rhombohedral AcKTe2 [R-3m, rhombohedral] | r2SCAN+rVV10 | mass per unit volume: 5.31 g/cm³ | formation energy with respect to competing phases: -107 meV per atom | E_coh per atom: 4.20 eV atom⁻¹
monoclinic MoTl4O5 [P21, monoclinic] | DFT (r2SCAN) | total magnetic moment per atom: 0.0 μ_B/atom
cubic PtNa2H6 [Fm-3m, cubic] | DFT (r2SCAN) | H2 release energy: 0.79 eV per molecule | mass loss as H2 in the first decomposition step: 0.82 %
TlCuO [I4/mmm] | DFT (r2SCAN) | E_f: -0.6 eV atom⁻¹
orthorhombic SnLa [Cmcm, orthorhombic] | DFT (PBE) | total magnetic moment per atom: 0.0 μ_B/atom
monoclinic PbCaP2Se6 [Pc, monoclinic] | r2SCAN+rVV10 | computed VBM–CBM gap: 2.2 eV
cubic RuY(211) [Pm-3m, cubic] | DFT (r2SCAN) | surface formation energy: 1.8 J/m2
GdVRu4Si3 [P4/nmm] | DFT (r2SCAN) | maximum magnetic moment on an individual atom: 7.06 μB | μ_0M_s: 0.00 T | modulus of the electron spin polarization P(E_F): 0.0 % | energy change from FM to the most stable non-FM ordering: -1 meV per magnetic atom
monoclinic Bi4O5Se [C2/m, monoclinic] | DFT (PBEsol) | mass per unit volume: 9.39 g/cm³
orthorhombic TiScGe2 [Amm2, orthorhombic] | DFT (r2SCAN) | E_f: -0.7 eV atom⁻¹
tetragonal ReTa2 [I4/mmm, tetragonal] | DFT (PBE) | average volume per atom: 17 A^3/atom
hexagonal PdCo5 [P-62m, hexagonal] | DFT (r2SCAN) | mass per unit volume: 9.68 g/cm³ | E_coh per atom: 4.56 eV atom⁻¹ | electronic density of states at the Fermi level N(E_F): 0.837 per eV per atom
Ag7V2O2Cl9 [Immm] | r2SCAN+U+rVV10 | mass per unit volume: 5.16 g/cm³ | electronic density of states at the Fermi level N(E_F): 0.169 per eV per atom
orthorhombic TiBa2S4 [Pnma, orthorhombic] | r2SCAN+rVV10 | E_f: -2.1 eV atom⁻¹
tetragonal Ag2BaGeS4 [I-42m, tetragonal] | an optimally tuned hybrid with spin-orbit coupling | computed VBM–CBM gap: 2.1 eV; vs lab value: band gap 2.02 eV (tetragonal)
tetragonal Cr2PdO6 [P42/mnm, tetragonal] | DFT (PBE) | average volume per atom: 10 A^3/atom
hexagonal BaK2P6 [P6/mcc, hexagonal] | DFT (PBEsol) | average volume per atom: 27 A^3/atom
monoclinic nickel(II) metavanadate (NiV2O6) [C2/c, monoclinic] | the filling of voids (a learned potential's choice of filling) | incorporated Li content x (atoms/f.u.): 1
monoclinic NiNa2F4 [P21/c, monoclinic] | DFT (r2SCAN) | E_f: -2.7 eV atom⁻¹
triclinic Al2SiO5 [P-1, triclinic] | DFT (r2SCAN) | average volume per atom: 9 A^3/atom; vs lab value: Al2SiO5 (Pnnm): volume 10.71 Å³/atom (295 K, diffraction)
triclinic SrPb2PF11 [P1, triclinic] | r2SCAN+rVV10 | E_f: -3.0 eV atom⁻¹
rhombohedral ordered Mg3W0.5Mo0.5O6 [R-3, rhombohedral] | hybrid DFT (HSE06) | computed VBM–CBM gap: 4.0 eV
monoclinic Ga2K2Te3 [C2/m, monoclinic] | r2SCAN+rVV10 | E_f: -0.8 eV atom⁻¹
Fe3CoAs2 [P4mm] | DFT (r2SCAN) | total magnetic moment per atom: 0.0 μ_B/atom